wurtzite-derived MgGeN₂, (100) surface, d_slab = 5.6 Å
functional: HSE06@PBE
calculated band gap Eg: 2.61 eV
experiment: MgGeN2 (Pna21): band gap 4.28 eV (film, optical transmittance)

NiCo₂FeB₂ [Cm, no. 8]
functional: LDA
calculated band gap Eg: 0.00 eV

1T-HfS₂, ultrathin sheet, 1L nanosheet
functional: LDA
calculated band gap Eg: 1.12 eV
experiment: bulk HfS2 (P-3m1): band gap 1.96 eV (indirect)

Zn₅S₄Se [Imm2, no. 44]
functional: PBE0@PBE
calculated band gap Eg: 3.65 eV

orthorhombic ZnGeN₂, (100) surface, d_slab = 11.0 Å
functional: HSE06@PBE
calculated band gap Eg: 2.24 eV
experiment: bulk ZnGeN2 (Pna21): band gap 3.2 eV

SnPb₂Se₃ [P3̄m1, no. 164], (112̄0) surface, d_slab = 8.6 Å
functional: HSE06
calculated band gap Eg: 1.34 eV
experiment: SnPb2Se3 (alloy, Fm-3m): band gap 0.1 eV (film, doped, 2 K, infrared Landau-level magneto-spectroscopy)

BaSe2 [C2/c]
functional: PBE
calculated band gap Eg: 0.77 eV

2H-WTe₂, ultrathin sheet, 4-layer
functional: r2SCAN
calculated band gap Eg: 1.01 eV
experiment: WTe2 (1T', 6-layer polytype): band gap 0.06 eV (quantum spin Hall monolayer on bilayer graphene/6H-SiC, scanning tunneling spectroscopy)

Bi₄Sb₂Te₉ [C2/m, no. 12]
functional: PBE+D3(BJ)
remark: doubtful: the gap is so narrow that the bands may be crossed or inverted
calculated band gap Eg: 0.11 eV

InTe [P6₃/mmc, no. 194], ultrathin sheet, 1L nanosheet
functional: HSE06
calculated band gap Eg: 2.28 eV
experiment: InTe (P63/mmc): band gap 1.8 eV (film, 2 layers, scanning tunnelling spectroscopy)

VS₂ [P3̄m1, no. 164], ultrathin sheet, 2-layer
functional: PW91
calculated band gap Eg: 0.00 eV

GaIn₃N₄ [Cm, no. 8], (010) surface, d_slab = 3.5 Å
functional: PBEsol+D3(BJ)
calculated band gap Eg: 1.35 eV

HfVO4 [F222]
functional: PBE
calculated band gap Eg: 0.00 eV

CrCl₃, ultrathin sheet
functional: WC
calculated band gap Eg: 1.66 eV

orthorhombic SnSe [Pnma, no. 62], ultrathin sheet, 4-layer
functional: LDA
calculated band gap Eg: 0.59 eV
experiment: SnSe (alpha phase, Pnma): band gap 1.4 eV (few layers, film, 6 layers, 4.2 K, scanning tunneling spectroscopy)

Cu₂Au [P3̄m1, no. 164]
functional: PBE
calculated band gap Eg: 0.00 eV